Simulation summary

IrScSi₃ (space group I4mm) / GGA-PBEsol / ΔE_f -0.68 eV atom⁻¹
Al₃GaIn₃P₇ (space group R3m) / PET-OMAD-S+D3(BJ) (machine-learned potential) / lowest Γ-point phonon frequency excluding acoustic modes (imaginary reported as negative) 32.24 cm-1
IrW (space group Cmmm) / AM05 / density of states N(E) averaged over approximately E_F ± 0.2 eV 0.725 states/eV per atom / mean magnitude of the group velocity on the Fermi surface 4.096 10⁵ m/s
Co₄Cu₃Ti (space group I4/mmm), under 9 GPa / GGA-PBEsol / density of states N(E) averaged over approximately E_F ± 0.2 eV 1.192 states/eV per atom / electron spin polarization in an energy window around E_F -54.34 % / maximum spin magnetic moment on a single atom 1.112 μ_B
CoTaTi (space group Fmmm) / GGA-PBEsol / mean atomic volume 14.6 Å^3/atom
BiFeO₆Y₂ (space group R3) / PBEsol+SOC (remark: not the ground state) / magnetic moment per atom 0.50 μB per atom
ordered Hf₁.₅Ti₀.₅CS (space group P6̄m2) / TASK / density of states N(E) averaged over approximately E_F ± 0.4 eV 0.221 states/eV per atom
TiCo2 (space group Cmmm) / r²SCAN (remark: doubtful) / computed energy band gap 0.00 eV
AlCr₃N₂ (space group P6₃/mmc), constrained to the Ti₃AlN₂ lattice / PBEsol+DMFT / maximum long-time d-shell magnetic moment in the paramagnetic phase 2.885 μ_B / maximum short-time (τ = 0) d-shell moment 3.169 μ_B
CuMg₃N₈Ti₄ (space group P1) / GGA-PBEsol (remark: doubtful: it relaxed to a cell whose proportions differ from the given one's by over 8%) / density of states N(E) averaged over approximately E_F ± 0.4 eV 0.097 states/eV per atom
niobium (Nb), +1.6% biaxial strain parallel to (110), zero out-of-plane strain / GGA-PBEsol / reflectance at 589 nm 54.12 % / extinction coefficient κ (λ = 589 nm) 3.186 / n(193 nm) 0.717 / extinction coefficient κ (λ = 193 nm) 2.582; vs experimental value: unstrained Nb (Im-3m): refractive index = 3 (at 632.8 nm, ellipsometry)
HfS₃Se₃Zr₂ (space group R3) / vdW-DF-cx / computed energy band gap 0.47 eV
In₆Pd (space group P4/mmm) / HSE12s+SOC / density of states N(E) averaged over approximately E_F ± 0.2 eV 0.407 states/eV per atom
rock-salt cadmium telluride, (110) biaxial strain, ε = +0.75% / r²SCAN / mean atomic volume 28.4 Å^3/atom; vs experimental value: unstrained CdTe (F-43m): volume = 34.01 Å³/atom (diffraction)
GaBiS4 (space group Cmmm) / HSE / density of states N(E) averaged over approximately E_F ± 0.2 eV 0.271 states/eV per atom
CoPt₂Sc₃ (space group P4/mmm), (001) biaxial strain, ε = +1.5% / CHGNet 0.3.0 (machine-learned potential) / mean atomic volume 17.2 Å^3/atom
Rh3IrAl4 (space group P4/mmm), at 5 GPa / r²SCAN / volume change -2.115 %
Au₃Ti₂ (space group Cmcm), constrained to the Ti₂Pd₃ lattice / GGA-PBEsol / density of states N(E) averaged over approximately E_F ± 0.2 eV 0.624 states/eV per atom / electron spin polarization in an energy window around E_F 13.94 % / maximum spin magnetic moment on a single atom 0.534 μ_B
trinickel boride (Ni₃B) (space group I4̄2m) / HSE / computed energy band gap 0.00 eV; vs experimental value: Ni3B (Pnma): band gap = 0 eV (a metal, no gap)
RuNiCoGa (space group F-43m) / GGA-PBEsol / mean atomic volume 11.9 Å^3/atom
AsSSc₄SeTe (space group Imma), Imma ordered phase, 50% dissimilar pairs / DFT-LDA / mean atomic volume 19.5 Å^3/atom
GeO₆PbTe (space group P6̄c2) / MACE-MPA-0 (machine-learned potential) / ΔE_f -1.50 eV atom⁻¹
CuPdZr₂ (space group P4/mmm), under uniaxial strain of +2% in the [110] direction / r²SCAN / density of states N(E) averaged over approximately E_F ± 0.2 eV 1.038 states/eV per atom / mean magnitude of the group velocity on the Fermi surface 3.424 10⁵ m/s / total energy per atom referenced to zero strain 1.901 meV atom⁻¹ / uniaxial stress (tension positive) 1.626 GPa
anatase-type zirconia / DFT-LDA / mean atomic volume 13.7 Å^3/atom; vs experimental value: ZrO2 (P21/c): volume = 11.70 Å³/atom (diffraction)
EuSn2Si2 (space group P42mc) / PBE+U / magnetic moment per atom 0.00 μB per atom
V4CrS4 (space group I4/m) / GGA-PBEsol / density of states N(E) averaged over approximately E_F ± 0.2 eV 0.664 states/eV per atom
Se₆Ti₂Zr (space group C2/m), (001) biaxial strain, ε = +1% / HSE06+D3(BJ) (remark: doubtful) / computed E_g^dir 0.501 eV
ZrSe3, sheet / DFT-LDA / electron work function 5.32 eV
As₂FeZr₂ (space group P6₃/mmc) / HSE (remark: doubtful: it includes the strain energy of another functional's geometry) / ΔE_f -0.76 eV atom⁻¹
GaSe₂Y₃ (space group Immm), under 1.5 GPa / r²SCAN / maximum distance from Se to its first-shell neighbors 2.915 Å / volume change -1.978 %
Sr4Ir4Ga2PbGe (space group I4mm) / PET-OMAD-S (machine-learned potential) (remark: without LO-TO splitting) / highest optical phonon frequency at Γ 218 cm-1
CaClI (space group C2/m) / vdW-DF2 / ΔE_f -2.37 eV atom⁻¹